According to B3PW91, Mn2Cl2BrI (space group Cm) (spins parallel) has a computed band gap of 3.0 eV.
At the r2SCAN+rVV10 level, V2AlC MAX phase (space group P63/mmc) (remark: doubtful: it includes the strain energy of another functional's geometry) shows a heat of formation of -0.6 eV atom⁻¹. As measured, it has a formation enthalpy of -188.3 kJ/mol (298 K, from measured equilibrium temperature).
According to BEEF-vdW, phosphorus pentaiodide (PI5) (space group P4/nmm, tetragonal) (at 4 GPa) has a computed band gap of 0.0 eV.
According to PBEsol, CrCo2Zn3 (space group Cmmm, orthorhombic) has a volume per atom of 12 Å3/atom.
According to PBEsol, Ca2LaRuO6 (space group C2/m, monoclinic) has a magnetization M of 0.3 Bohr magnetons per atom.
According to r²SCAN, CrMn3Ni2 (space group Amm2, orthorhombic) has a largest Mn–ligand distance in the first coordination shell of 2.533 Å.
At the PBEsol level, Tl2SeCl4Br2 (space group I4/mmm, tetragonal) (+3% biaxial strain in the (001) plane) (remark: doubtful: two programs disagree under PBEsol) shows a directional harmonic mean hole mass ⟨1/mh*⟩⁻¹ of 2.140 m₀.
According to r²SCAN, BeCN2 (space group I-42d, tetragonal) (+1.5% biaxial strain in the (001) plane, other dimensions held) has a directional harmonic mean hole mass ⟨1/mh*⟩⁻¹ of 1.798 m₀, a total energy per atom referenced to zero strain of 1.810 meV per atom and an average in-plane stress (tensile positive) of 2.551 GPa.
According to mTASK, a freestanding sheet of WMoS3Se (+1% uniaxial strain in its plane, at right angles to a shortest lattice vector) (remark: doubtful) has an E_vac − E_VBM of 5.9 eV.
At the LDA level, AgHgSI (space group Pmma) (+2.4% biaxial strain in the (001) plane) (remark: doubtful) shows a directional harmonic mean hole mass ⟨1/mh*⟩⁻¹ of 1.252 m₀.
At the PBEsol level, Al2Ga2S5Se (space group C2) (-1.5% biaxial strain in the (001) plane) shows a directional harmonic mean hole mass ⟨1/mh*⟩⁻¹ of 0.598 m₀, a total energy per atom referenced to zero strain of 5.376 meV per atom and an average in-plane stress (tensile positive) of -3.130 GPa.
At the PBEsol level, MgCdZn4Se6 (space group P3m1, trigonal) (-2.25% uniaxial strain along [1-100]) shows a directional harmonic mean hole mass ⟨1/mh*⟩⁻¹ of 0.345 m₀, a total energy per atom referenced to zero strain of 2.516 meV per atom and a longitudinal stress in uniaxial tension (+) or compression (−) of -1.417 GPa.
At the r²SCAN level, Zn2AlNSe2 (space group Cmc21) shows a heat of formation of -0.9 eV atom⁻¹.
At the PBEsol level, zinc-blende cadmium sulphide shows a B0 of 62 GPa. In the lab, CdS (P63mc) shows a bulk modulus of 62 GPa.
At the PBEsol level, FeCoB2 (space group Amm2, orthorhombic) (+3% biaxial strain in the (100) plane) shows an a of 2.908 Å, a unit-cell parameter b of 2.916 Å, a length of lattice vector c of 7.473 Å, a ρ_calc of 7.148 g/cm³, an average nearest-neighbor distance of 1.967 Å and a shortest bond length from Co to its first coordination sphere of 2.114 Å.
According to r²SCAN, Ba3GeO4 (space group P4/mmm, tetragonal) has an electron band mass of 0.32 m₀.
At the r²SCAN level, Cr2Ru5Rh5 (space group Pmmm, orthorhombic) shows a volume per atom of 13 Å3/atom.
At the PBEsol level, Sc6AsS4 (space group Cmcm, orthorhombic) shows a wavenumber of the lowest-lying optical phonon at the Brillouin zone centre (negative if imaginary) of -53.42 cm⁻¹.
According to PBEsol, In2Al3AsP4 (space group R3m, rhombohedral) has a volume per atom of 23 Å3/atom.
At the r²SCAN level, CoNi2Sb8 (space group P-1, triclinic) shows a Debye temperature (elastic) of 245.7 K.
According to PBEsol, Ba2TiTaO6 (space group Fm-3m, cubic) (at 1.5 GPa) has a computed band gap of 0.0 eV.
According to r²SCAN, Ag2GeSSe2 (space group Cmc2_1, orthorhombic) (-2.4% biaxial strain in the (001) plane) has a total energy per atom referenced to zero strain of 7.013 meV per atom and an average in-plane stress (tensile positive) of -1.889 GPa.
According to HSE06, BaNbP2 (space group R-3m, rhombohedral) has an elastic stiffness c13 of 63.96 GPa, an elastic stiffness c33 of 182.9 GPa, an elastic stiffness c44 of 79.89 GPa, a νH of 0.249, a polycrystalline P-wave velocity of 5.423 km/s and a polycrystalline shear wave velocity of 3.135 km/s.
According to PBEsol, Nb2NiPt (space group P2/m, monoclinic) has a volume per atom of 15 Å3/atom.